Simulation summary

Calculations on NiBiF5 [C2/c] (spins up-up-down-down) with r2SCAN yield a highest spin magnetic moment among all atomic sites of 1.758 μ_B and an energy measured from the state obtained with initially parallel spins of -9.482 meV per Ni atom.

Calculations on MgMnF6 [P312] with DD-RSH-CAM yield a highest spin magnetic moment among all atomic sites of 3.101 μ_B.

With r2SCAN, we obtain for NiAsO2 [P1, triclinic] (AFM, alternating (110) planes) a highest spin magnetic moment among all atomic sites of 1.564 μ_B and a total energy relative to the FM-initialised calculation of -21.28 meV per Ni atom.

With HSE06, we obtain for RuSrBa2S6 [I4/m, tetragonal] a highest spin magnetic moment among all atomic sites of 0.008 μ_B.

With r2SCAN, we obtain for CuK2C2O6 [Fdd2, orthorhombic] (under an applied pressure of 6 GPa) a highest spin magnetic moment among all atomic sites of 0.667 μ_B.

With r2SCAN, we obtain for cubic potassium hexachlororhenate(IV) (remark: not the ground state) a highest spin magnetic moment among all atomic sites of 2.487 μ_B. Measurements on K2ReCl6 (Fm-3m) find an ordered moment of 2.6 μB (for Re, neutron diffraction).

Calculations on ZnMnS2 [P3m1, trigonal] (AFM, alternating (10-11) planes) with PBEsol yield a highest spin magnetic moment among all atomic sites of 3.991 μ_B and an energy difference ΔE with respect to the ferromagnetically initialised state of -253.0 meV per Mn atom.

With PBEsol, we obtain for VHfF6 [I4/mmm, tetragonal] a highest spin magnetic moment among all atomic sites of 2.609 μ_B.

Calculations on Mg2MnWO6 [P21/c] (spins ferromagnetic) with N12-SX yield a highest spin magnetic moment among all atomic sites of 4.434 μ_B.

Calculations on Li2NiBr5 [Cm] (-1.6% biaxial strain in the (010) plane) with r2SCAN yield a highest spin magnetic moment among all atomic sites of 0.706 μ_B.

With PBE+U, we obtain for Co3Mn2CuO8 [R-3m, rhombohedral] a highest spin magnetic moment among all atomic sites of 4.450 μ_B.

With HSE06, we obtain for Mg3MnO4 [Pmmm] (+1.6% biaxial strain in the (010) plane) a highest spin magnetic moment among all atomic sites of 4.333 μ_B.

With PBEsol, we obtain for FeBaSeO6 [C2, monoclinic] (90° spin spiral) a highest spin magnetic moment among all atomic sites of 1.630 μ_B and a relative energy ΔE (FM start = 0) of 18.96 meV per Fe atom.

With WC, we obtain for CuBa2Ge2O7 [P-421m, tetragonal] (remark: doubtful: the run may have ended in a false, metastable or unconverged electronic or spin state) a highest spin magnetic moment among all atomic sites of 0.001 μ_B.

With r2SCAN, we obtain for VLuNO [P4/mmm, tetragonal] (under biaxial strain of +4.5% in the (001) plane, other dimensions fixed) a highest spin magnetic moment among all atomic sites of 2.451 μ_B, a strain energy of 58.92 meV/atom and an avg. in-plane stress (+ = tension) of 16.37 GPa.

With r2SCAN+rVV10, we obtain for AlVO3 [P63/mmc, hexagonal] a highest spin magnetic moment among all atomic sites of 1.854 μ_B.

With HSE06, we obtain for gadolinium titanate (Gd2Ti2O7) [C2/m, monoclinic] a highest spin magnetic moment among all atomic sites of 6.841 μ_B. Measurements on Gd2Ti2O7 (pyrochlore, Fd-3m) find an ordered moment of 7 μB (polycrystal, for Gd, 0.8 K, on the ordered three quarters of Gd spins, intermediate phase, 160Gd-enriched, polarised neutron diffraction).

With PBEsol+SOC, we obtain for MnTl2SiSe4 [I-42m, tetragonal] a highest spin magnetic moment among all atomic sites of 4.230 μ_B and a maximum absolute local orbital moment of 0.013 μ_B.

With SCAN+rVV10, we obtain for Ta2VScO8 [P2, monoclinic] (under biaxial strain of +3% in the (001) plane, other dimensions fixed) a highest spin magnetic moment among all atomic sites of 1.850 μ_B.

With TASK, we obtain for AlCr2LuO6 [R3, rhombohedral] a highest spin magnetic moment among all atomic sites of 3.075 μ_B.

Calculations on C16H24Cl4CuN2 [C2, monoclinic] with HSE06+D3 yield a highest spin magnetic moment among all atomic sites of 0.622 μ_B.

With PBEsol, we obtain for Cu3SF8 [C222] a highest spin magnetic moment among all atomic sites of 0.336 μ_B.

Calculations on VCrCl4I2 [C2/m] with rVV10 (remark: not the ground state) yield a highest spin magnetic moment among all atomic sites of 2.730 μ_B.

With LDA, we obtain for double perovskite RuLuBa2O6 a highest spin magnetic moment among all atomic sites of 1.751 μ_B. When RuLuBa2O6 (Fm-3m) is measured, the ordered moment is 2.06 μB (powder, for Ru, neutron diffraction).